| Crystal | Symmetry | System | Method | Remark | Result | lab value |
|---|---|---|---|---|---|---|
| Pd2AgSb | #225 | (110) face, film thickness 6.8 Å | HSE06 | doubtful | density of states within about 0.2 eV of the Fermi level 0.339 states/eV per atom | - |
| A15 V3Pd | Pm-3n | As substituting for Pd, 25% As | PBEsol+SOC | - | density of states within about 0.4 eV of the Fermi level 1.061 states/eV per atom | - |
| AsTe2 | #164 | (11-20) face, film thickness 14.5 Å | PBEsol | - | mean distance to the nearest neighbour 2.802 Å; distance between the film's outermost nuclei 12.41 Å; shortest distance between two atoms 2.652 Å | - |
| CrIr | #123 | (101) face, film thickness 10.7 Å | WC | doubtful | density of states within about 0.2 eV of the Fermi level 1.080 states/eV per atom; spin polarisation near the Fermi level 4.05 %; largest spin moment on one atom 0.888 μB | - |
| HfPdGa2 | #62 | (100) face, film thickness 13.0 Å | r²SCAN | - | calculated band gap 0.00 eV | - |
| stannite Cu2HgGeS4 | - | - | r²SCAN | - | volume 19.9 Å³/atom | volume = 19.84 Å³/atom (diffraction) |
| NiNb2S6 | C2/m | sheet, 2 layers | r2SCAN+rVV10 | - | density of states within about 0.2 eV of the Fermi level 0.160 states/eV per atom | - |
| Cs3K2AgSb2 | R-3m | - | PBEsol | - | bulk modulus 15 GPa | - |
| Hf5Ga | Cmmm | - | PET-MAD-S 1.6 (machine-learned potential) | without LO-TO splitting | highest zone-center phonon 151 cm-1 | - |
| ZrPt4Pd | Cmcm | - | PET-OMAD-S (machine-learned potential) | - | volume 15.6 Å³/atom | - |
| Ta4W4Mo3 | C2/m | (110) surface, 8.9 Å film | PBEsol | - | surface energy 3.41 J/m2 | - |
| Y2Pd2In | #127 | (100) face, film thickness 3.8 Å | r²SCAN | - | mean distance to the nearest neighbour 2.752 Å; distance between the film's outermost nuclei 2.318 Å; shortest distance between two atoms 2.730 Å | - |
| MnCoGe | Pnma | (001) surface, 14.0 Å film | PBEsol | - | work function 4.49 eV | - |
| MnCu2Ga3 | #123 | - | PBEsol | - | volume 13.0 Å³/atom | - |
| TaVO5 | #129 | Sn_V, 1/4 substitution | LAK | - | net spin moment of the cell 0.981 μB; largest spin moment on one atom 0.085 μB | - |
| BSe | P-3m1 | sheet, 1 layer | r2SCAN+D3(BJ) | - | calculated band gap 3.27 eV | - |
| ScVO3 | #148 | (0001) face, film thickness 9.3 Å | PBEsol+SOC | - | work function 4.64 eV | - |
| Pt5GaP | P4/mmm | Pb substituting for Ga, 1 in 4 | r²SCAN | - | density of states within about 0.4 eV of the Fermi level 0.227 states/eV per atom | - |
| HfZr5Ru4 | #123 | - | HSE06 | - | density of states within about 0.4 eV of the Fermi level 0.409 states/eV per atom | - |
| Ag2HgGeSe2Te2 | #42 | (110) face, film thickness 12.3 Å | PBEsol | doubtful: the cells may differ in a second way, such as a distortion that only some of them made, so their differences needn't come from the stated change | calculated band gap 0.67 eV | - |
| Hf4AuGeN2 | #187 | (11-20) face, film thickness 4.8 Å | PBEsol | - | calculated band gap 0.00 eV | - |
| Sc6GeTe2S3 | C2 | - | r2SCAN+SOC | doubtful: it includes the strain energy of another functional's geometry | energy of mixing from Sc6GeS5 and Sc6GeTe5 in the C2/m structure 71.52 meV/atom | - |
| Mg4RhAu2Ag | R-3m | (11-20) surface, 9.1 Å film | HSE06 | - | work function 4.04 eV | - |
| SrCuGaSi2 | #119 | - | HSE06 | doubtful: it includes the strain energy of another functional's geometry | formation energy -0.32 eV/atom | - |
| Ti4Au4AlIn3 | #44 | - | SevenNet-0 (machine-learned potential) | - | volume 18.0 Å³/atom | - |
| As2SeSBr2 | Pm | - | RPA@r2SCAN | - | energy of mixing from AsSBr and AsSeBr in the P21/m structure -0.288 meV/atom | - |
| GeSb4STe6 | #164 | Cd_Sb (next to 6 Te), 1/16 substitution | r2SCAN+rVV10 | - | substitution energy -0.39 eV | - |
| CrRh8 | #139 | - | PBEsol | - | formation energy -0.07 eV/atom | - |
| Y2IrGe | - | (010) slab, roughly 8 angstroms thick, using the ordered phase's crystallographic axes, outermost iridium atoms replaced by rhodium | MVS | - | calculated band gap 0.00 eV | - |
| AgIn3Sn2S8 | #160 | P_Sn (6-fold site), 1/4 substitution | PBEsol | - | density of states within about 0.4 eV of the Fermi level 0.120 states/eV per atom | - |
| KSO4 | P-1 | P substituting for O (site 4 of 4), 1 in 16 | DD-r2SCANH | - | calculated widest gap near the Fermi level 5.710 eV; calculated gap between filled and empty levels 5.710 eV; net spin moment of the cell 1 μB; largest spin moment on one atom 0.386 μB | - |
| Ca3Ga4Al2 | #12 | - | PBEsol | - | lowest optical phonon at the zone centre (negative if imaginary) 61.16 cm⁻¹ | - |